Calculated properties

NaCu₄Te₂Se (space group R3m) by r²SCAN -> volume 20.9 Å³/atom
Rb₂Pd₅O₁₀ (space group C2/m), spin-paired calculation by r²SCAN -> volume 17.1 Å³/atom
cubic potassium cadmium fluoride by PBE0 -> volume 17.2 Å³/atom; vs measured: KCdF3 (Pnma): volume = 16.13 Å³/atom (diffraction)
CaAu₂ (space group I4/mmm), spin-paired calculation by r²SCAN -> volume 21.4 Å³/atom; vs measured: CaAu2 (Imma): volume = 21.88 Å³/atom (diffraction)